Simulation summary

Hg2ZnSe3 (Cc)
functional: HSE06
theoretical smallest direct band-gap energy E_g,dir: 0.57 eV
theoretical E_g (with SOC): 0.46 eV

BeGeLa2O6 (R-3, #148)
functional: HSE06
theoretical smallest direct band-gap energy E_g,dir: 5.33 eV
theoretical E_g (with SOC): 5.27 eV

Mg7Zn3O10 (Pmmn)
functional: HSE06
theoretical smallest direct band-gap energy E_g,dir: 4.62 eV
crystal density: 4.64 g/cc
formation energy ΔE_cp relative to the most competing phases: 39 meV atom⁻¹

Ca5Cd3O8 (calcium cadmium oxide) (R-3m, #166)
functional: HSE06
theoretical smallest direct band-gap energy E_g,dir: 3.81 eV

Hf4N4PoTe (P2/c, #13)
functional: HSEsol
theoretical smallest direct band-gap energy E_g,dir: 1.45 eV
theoretical E_g (with SOC): 1.05 eV
crystal density: 9.98 g/cc
formation energy ΔE_cp relative to the most competing phases: 31 meV atom⁻¹

ThZr2O6 (thorium zirconium oxide) (C2/m, #12)
functional: r2SCAN
theoretical smallest direct band-gap energy E_g,dir: 5.20 eV

MgZn5O6 (magnesium zinc oxide) (Cmc21, #36)
functional: HSE06
theoretical smallest direct band-gap energy E_g,dir: 2.84 eV
crystal density: 5.19 g/cc
formation energy ΔE_cp relative to the most competing phases: 20 meV atom⁻¹

Bi2O3 (bismuth oxide) (Pbcn, #60)
functional: HSE06
theoretical smallest direct band-gap energy E_g,dir: 3.09 eV
experiment: Bi2O3 (β, tetragonal, P-421c): band gap = 2.58 eV

ordered Mg0.5Zn0.5Se (P-4m2, #115)
functional: HSE06
theoretical smallest direct band-gap energy E_g,dir: 2.89 eV
theoretical E_g (with SOC): 2.76 eV

ZnO2 (zinc oxide) (Pnnm, #58)
functional: HSE06
theoretical smallest direct band-gap energy E_g,dir: 4.00 eV

B6Ba4N12Sr5 (P-43m, #215)
functional: HSE06
theoretical smallest direct band-gap energy E_g,dir: 3.07 eV

PbHf2O5 (lead hafnium oxide) (P21/c, #14)
functional: HSE06
theoretical smallest direct band-gap energy E_g,dir: 4.02 eV
theoretical E_g (with SOC): 3.84 eV

GeTe2 (I-42d, #122)
functional: HSE06
theoretical smallest direct band-gap energy E_g,dir: 1.59 eV

ZnCoSe2 (zinc cobalt selenide) (I-42d, #122)
functional: HSE06
theoretical smallest direct band-gap energy E_g,dir: 3.03 eV
theoretical E_g (with SOC): 2.98 eV

BaCaSiO4 (Pnma)
functional: HSE06
theoretical smallest direct band-gap energy E_g,dir: 6.46 eV

Sr3SiO4S (Pnma)
functional: r2SCAN
theoretical smallest direct band-gap energy E_g,dir: 4.01 eV

As2Ge3Te6 (R-3m, #166)
functional: HSE06
theoretical smallest direct band-gap energy E_g,dir: 0.39 eV
theoretical E_g (with SOC): 0.13 eV

Cs2H3N (Pnna, #52)
functional: HSE06
theoretical smallest direct band-gap energy E_g,dir: 3.58 eV
theoretical E_g (with SOC): 3.51 eV
crystal density: 3.26 g/cc
formation energy ΔE_cp relative to the most competing phases: 17 meV atom⁻¹

LiYH4 (lithium yttrium hydride) (Pban, #50)
functional: HSE06
theoretical smallest direct band-gap energy E_g,dir: 3.67 eV
theoretical E_g (with SOC): 3.29 eV

Sr2LaAlO5 (strontium lanthanum aluminum oxide) (Ima2, #46)
functional: HSE06
theoretical smallest direct band-gap energy E_g,dir: 5.58 eV
crystal density: 5.40 g/cc
formation energy ΔE_cp relative to the most competing phases: 23 meV atom⁻¹

InS4Sb (P2/m, #10)
functional: HSE06
theoretical smallest direct band-gap energy E_g,dir: 1.48 eV

GeLi2O3 (C2/m, #12)
functional: r2SCANh
theoretical smallest direct band-gap energy E_g,dir: 6.59 eV
theoretical E_g (with SOC): 6.38 eV
crystal density: 4.49 g/cc
formation energy ΔE_cp relative to the most competing phases: -42 meV atom⁻¹
experiment: GeLi2O3 (Cmc21): optical gap = 6.0 eV, density = 3.5 g/cm³ (single crystal, 293 K, ultrasonic velocity); GeLi2O3 (phase not stated): optical gap = 6.0 eV (approximate value, photoluminescence)

Li3CoSn2O8 (lithium cobalt tin oxide) (P-1, #2)
functional: HSE06
theoretical smallest direct band-gap energy E_g,dir: 1.56 eV

NaScHfSe4 (sodium scandium hafnium selenide) (P21/m, #11)
functional: r2SCAN
theoretical smallest direct band-gap energy E_g,dir: 1.30 eV